{"formula": "ordered Si0.25Sn0.75O2", "sg": "C2/m", "xc": "PBEsol", "remark": "without LO-TO splitting", "highest zone-center phonon frequency [cm-1]": 775}
{"formula": "α-AlF3", "xc": "r2SCAN", "volume [Å³/atom]": 10.7, "measured": "volume = 10.92 Å³/atom (diffraction)"}